La₅BiTe₄ (I4/mmm) was studied in r2SCAN+rVV10, where its volume per atom equals 34.4 Å^3/atom.

Within r²SCAN, Mo₂RuAl₄B₂ (Cmmm) is found to have a volume per atom of 12.3 Å^3/atom.

CoBe2Si3 (I4cm) was studied in r²SCAN, where its volume per atom equals 11.8 Å^3/atom.

MnFeNi₂B₄ (Pmm2) was studied in r²SCAN, where its volume per atom equals 8.0 Å^3/atom.

Within HSEsol, Cs₂I₃O₈(IO₃) (P2₁) is found to have a volume per atom of 18.2 Å^3/atom. Experiment gives Cs2I3O8(IO3) (P21/c) a volume of 19.29 Å³/atom (293 K, diffraction).

Ba2AuP (Fm-3m) was studied in r2SCAN+rVV10, where its volume per atom equals 29.9 Å^3/atom.

chalcopyrite ZnGeP2 (I-42d) was studied in r2SCANh, where its volume per atom equals 19.9 Å^3/atom. When ZnGeP2 (I-42d) is measured, the volume is 20.05 Å³/atom (diffraction).

AuS (Imma) was studied in r²SCAN, where its volume per atom equals 29.1 Å^3/atom.

Pb₄Lu₂O₇ (P-42m) was studied in r²SCAN, where its volume per atom equals 18.7 Å^3/atom.

Within HSE, Zn₂TaN₃ (Cmc2₁) is found to have a volume per atom of 12.7 Å^3/atom.

Within GGA-PBEsol, Y₂PaCo₂ (C2/c) is found to have a volume per atom of 20.4 Å^3/atom.

Within r²SCAN, Y₃InTe₆ (C2/m) is found to have a volume per atom of 34.9 Å^3/atom.

Within r²SCAN, BeScAlTiO₆ (Pna2₁) is found to have a volume per atom of 9.7 Å^3/atom.

Within r2SCANh, Ta₂V₄O₉ (P-3c1) is found to have a volume per atom of 11.1 Å^3/atom.

LiAlGeSi₆As₂ (P2₁/m) was studied in r²SCAN, where its volume per atom equals 20.6 Å^3/atom.

Within HSE06+D3, Ge2Sb2TeSe2S2 (P-3m1) is found to have a volume per atom of 23.5 Å^3/atom.